Computed values

At the HSE06 level, Ru3TiAl2 [P-3m1] shows a N(E) within ~0.4 eV of E_F of 0.429 states/eV per atom.
According to LDA, MoWFe8 [Cmmm] has a N(E) within ~0.4 eV of E_F of 0.923 states/eV per atom, a spin polarisation in the vicinity of the Fermi level of 11.40 % and a largest on-site spin moment of 2.407 Bohr magnetons.
At the MACE-MPA-0 (machine-learned potential) level, Ag3AuSn [Cm] shows a shear sound speed (polycrystalline) of 1.228 km s⁻¹ and an elastic Debye temperature θ_D of 154.7 K.
According to PET-OMat-S+D3(BJ) (machine-learned potential), γ-InSe [R3m] (-1.2% biaxial strain in the (0001) plane) has a ΔE vs. the undeformed cell of 1.989 meV atom⁻¹ and a mean in-plane stress σ_∥ (positive = tensile) of -0.916 GPa.
At the r2SCAN level, Zr2Ga [I4/mmm] shows a bulk resistivity × MFP, basal plane of 11.55 10⁻¹⁶ Ω m² and a bulk resistivity × MFP, c direction of 20.34 10⁻¹⁶ Ω m².
At the r2SCAN level, NaMnSb [P4/nmm] (remark: not the ground state) shows a formation energy of -0.35 eV atom⁻¹.
According to PET-MAD-S 1.6 (machine-learned potential), TiNbGeC [P63mc] has a frequency of the lowest Γ-point optical mode (negative values denote imaginary frequencies) of 93.01 1/cm.
At the GFN1-xTB (tight binding) level, SnGe3Si6 [Imm2] (+3% biaxial strain in the (100) plane) shows a ΔE vs. the undeformed cell of 18.58 meV atom⁻¹ and a mean in-plane stress σ_∥ (positive = tensile) of 4.032 GPa.
According to LDA, Ge [P4_2/mnm] has a cell volume per atom of 25.2 Å^3/atom. Measurements on Ge (Fd-3m) find a volume of 22.63 Å³/atom (diffraction).
At the rVV10 level, Si2Te [Cmcm] (at 2 GPa) (remark: without LO-TO splitting) shows a highest Γ-point phonon frequency of 484 1/cm.
According to PBEsol, RbScZnBr3Cl3 [P1] (remark: doubtful) has a conduction-band effective mass of 1.34 m_0.
According to RPA@r²SCAN, HfRhBi [F-43m] has a formation energy of -0.72 eV atom⁻¹.
At the HSE06 level, PdPtNi2GeSi [P4mm] (-2.4% uniaxial strain along [110]) shows a cell volume per atom of 12.8 Å^3/atom.
According to r2SCAN, Nb3W5 [Im-3m] has a cell volume per atom of 16.6 Å^3/atom.
At the PBEsol level, Ga3BP3Sb [Amm2] shows a B_0 of 86 GPa.
At the r2SCAN level, In2Ga2AlAs3P2 [Cm] shows a D_calc of 4.754 g/cm³, a mean nearest-neighbour distance of 2.441 Å, a lattice parameter along the a axis of 21.17 Å, a unit-cell parameter b of 4.058 Å, a cell length c of 5.767 Å and a conventional unit cell angle β of 105.7 °.